Computed values

Within evGW0@PBEsol, Ba4BiSbO8 [Cmmm] is found to have a computed minimum direct band gap of 3.468 eV.

Within DD-PBE0, Cs6OSe2 [P-3m1] (on the lattice of Cs6OPo2) is found to have a computed minimum direct band gap of 3.098 eV.

orthorhombic IrAsTe [Pmn21] was studied in HSE03, where its computed minimum direct band gap equals 1.724 eV.

Within B3PW91, hexagonal CaPdO3 [P6322] is found to have a computed minimum direct band gap of 3.906 eV.

Within HSE, monoclinic Sc4TiO8 [C2/m] (-0.75% biaxial strain in the (010) plane) is found to have a computed minimum direct band gap of 4.646 eV, an E_strained − E_unstrained of 1.165 meV per atom and an average of the two in-plane principal stresses (tension taken as positive) of -2.078 GPa.

monoclinic PbZn4S3Se2 [C2/m] was studied in HSE, where its computed minimum direct band gap equals 1.225 eV and its hole eff. mass (directional harmonic avg.) equals 0.319 m0.

In the lab, ZrO2 (P21/c) shows a smallest direct gap of 5.3 eV (monoclinic, electron energy loss spectroscopy). m-zirconium dioxide was studied in WC, where its computed minimum direct band gap equals 3.548 eV.

trigonal Cd3Be3S2Se4 [P3m1] was studied in B3LYP, where its computed minimum direct band gap equals 2.348 eV.

monoclinic Al6SbAs5 [Cm] was studied in HSE, where its computed minimum direct band gap equals 0.779 eV and its hole eff. mass (directional harmonic avg.) equals 0.224 m0.

orthorhombic GaAl2B2N5 [Imm2] was studied in DSH, where its computed minimum direct band gap equals 4.847 eV.

Within HSE, RbBr2 [I4/mmm] is found to have a computed minimum direct band gap of 3.334 eV.

Within PBEsol+D3, tetragonal InAl2P3 [I-4m2] (+1% biaxial strain in the (001) plane) is found to have a computed minimum direct band gap of 1.664 eV.